r²SCAN predicts that Pa3Pt2CuP3 in P-6m2 has a largest atomic magnetic moment of 0.41 μ_B, a magnetization of 0.07 T and a Fermi-level spin polarization magnitude of 68 %.

r²SCAN gives TaTlF₆ in R3̄m, No. 166 an E_form of -3.20 eV/atom.

r²SCAN gives Pd₂MgGd₂ in P4/mbm, No. 127 a volumetric mass density of 8.07 g/cm3, a formation energy with respect to competing phases of 4 meV/atom, a cohesive energy of 4.31 eV/atom and a N(EF) of 0.67 per eV per atom.

r²SCAN predicts that MoPt2Al7 in I4/mmm has a volumetric mass density of 6.88 g/cm3, a formation energy with respect to competing phases of 75 meV/atom, a cohesive energy of 4.86 eV/atom and a N(EF) of 0.32 per eV per atom.

r²SCAN predicts that Sn₃TlAuK₄ in Cc, No. 9 has a volumetric mass density of 4.43 g/cm3, a formation energy with respect to competing phases of 66 meV/atom and a cohesive energy of 2.39 eV/atom.

r2SCAN+rVV10 predicts that UThTe in P4mm, No. 99 has a calculated bandgap energy of 0.00 eV.

HSE06 gives Th₂BaRaO₆ in Fm3̄m, No. 225 a calculated bandgap energy of 4.49 eV.

HSE06 gives AlK₂F₅ in P4/mmm, No. 123 a calculated lowest direct bandgap of 8.82 eV.

r2SCAN+D4 gives PHF₂ in Cm, No. 8 a volumetric mass density of 1.94 g/cm3.

G₀W₀@r2SCAN predicts that SnZr₂SrS₆ in P2₁/m, No. 11 (start: r²SCAN) has a minimum direct G0W0 band gap (r2SCAN starting point) of 1.92 eV and a smallest vertical gap minus band gap by single-shot GW on r2SCAN orbitals of 0.00 eV.

r2SCAN+U gives TiMnO₂F₂ in Pmmm, No. 47 a volumetric mass density of 4.09 g/cm3 and a formation energy with respect to competing phases of 101 meV/atom.

Experiment gives ZrPdSb (Pnma) a volume of 19.17 Å³/atom (diffraction). GGA-PBE predicts that ZrPdSb in Pnma has a volume of 20.0 A^3/atom.